DFT results

Formula, Symmetry, System, Functional, Remark, Result, experiment
O3-type sodium thiochromite (112̄0), -, film thickness 8.8 Å, PBEsol, doubtful: the gap is so narrow that the bands may be crossed or inverted, calculated band gap 0.05 eV, -
metallic lithium (Li), "Fm3̄m, no. 225", -, LDA, -, bulk modulus 15 GPa, Li (Im-3m): bulk modulus = 11.6 GPa (experimental value quoted from Kittel's table)
zirconium titanate (ZrTiO₄), "I4̄m2, no. 119", "(100)-oriented surface, film thickness 7.8 Å", HSE06, -, electron affinity 3.26 eV, -
CdZnO₂, "P4/mmm, no. 123", -, PBE+D4, -, volume 11.9 Å³/atom, -